First-principles data

DFT (LDA) run on cubic CaF₂, -3% biaxial strain in the (001) plane finished: electron effective mass = 0.56 m_e
DFT-PBEsol run on B2 RuTi [Pm-3m] finished: calculated density = 8.749 g/cm3, mean nearest-neighbor separation = 2.638 Å, cell length a = 3.046 Å, average of the 8 shortest interatomic distances from the Ti site = 2.638 Å; vs lab value: a = 3.067 Å (diffraction)
DFT (r2SCAN) run on NbWAlC [P63mc] finished: formation energy = -0.33 eV/atom
DFT-PBEsol run on cubic BaF₂ finished: isotropic shear modulus μ (Hill approximation) = 26.05 GPa, polycrystalline Young's modulus (Hill) = 68.61 GPa, C11 = 96.71 GPa, C12 = 45.31 GPa, C44 = 26.29 GPa, highest phonon frequency at q = 0 for the cell used in the calculation = 318.9 cm-1; vs lab value: shear modulus 25.2 GPa (295 K, Hill average of single-crystal elastic constants), Young's modulus 65.6 GPa, C11 91.99 GPa (single crystal, 298 K), C12 41.57 GPa (single crystal, 298 K), C44 25.3 GPa (frankdicksonite, single crystal, 298 K)
DFT (LDA) run on Al₂CGe [#194] finished: mean atomic volume = 12.7 A^3/atom
GFN1-xTB (tight binding) run on wurtzite GaN [#186] finished: mean atomic volume = 13.0 A^3/atom; vs lab value: volume 11.52 Å³/atom (diffraction)
HSE06@PBE run on NaN₃ [#166], +3% uniaxial strain along [11-20] (remark: doubtful: the cells may differ in a second way, such as a distortion that only some of them made, so their differences needn't come from the stated change) finished: theoretical band gap = 5.29 eV
DFT-PBEsol run on AlCu₂Zr [#225], on the lattice of ZrPd2Al finished: mean nearest-neighbor separation = 2.765 Å, average of the 8 shortest interatomic distances from the Cu site = 2.765 Å
DFT-PBEsol run on AuTa [P4/mmm] finished: Debye temperature derived from elastic moduli = 273.9 K
DFT (r2SCAN) run on AlRu [#187] finished: basal-plane ρλ = 12.04 10⁻¹⁶ Ω m², ρλ product along [001] = 4.848 10⁻¹⁶ Ω m²
GW (G0W0 from PBE) run on zinc-blende ZnS [#216], +1.5% uniaxial strain along [001] finished: theoretical E_g^dir = 3.319 eV; vs lab value: unstrained ZnS (zincblende, F-43m): band gap 3.54 eV (300 K, direct)
PET-OMAD-S (machine-learned potential) run on ZnCdTe₂ [#115] (remark: without LO-TO splitting) finished: highest Γ-point phonon frequency = 184 cm-1